First-principles data

Formula	Space group	Case	Functional	Cell volume per atom [A^3/atom]	observed
tetragonal CsAgO	I4/mmm, No. 139	-	MACE-MPA-0 (machine-learned potential)	28.2	volume = 26.96 Å³/atom (diffraction)
tetragonal CZTSe	I-42m, No. 121	+3% (001) biaxial strain	PBEsol	23.8	unstrained Cu2ZnSnSe4 (I-42m): volume = 22.93 Å³/atom (diffraction)
tetragonal technetium dioxide	I4_1/amd, No. 141	-	PBEsol	12.1	-
monoclinic Al3GaO6	Cm, No. 8	-4.5% (010) biaxial strain	PBEsol	9.2	-
rhombohedral PbSnSb2	R3m, No. 160	external pressure of 3 GPa	PBE+D3(BJ)	34.6	-
cuprite-type silver oxide	-	-	WC	17.4	volume = 17.98 Å³/atom (diffraction)
orthorhombic AlB2Sb3	Cmcm, No. 63	-	rev-vdW-DF2	21.0	-
trigonal CdZn5Se6	P3m1, No. 156	-	PW91	24.9	-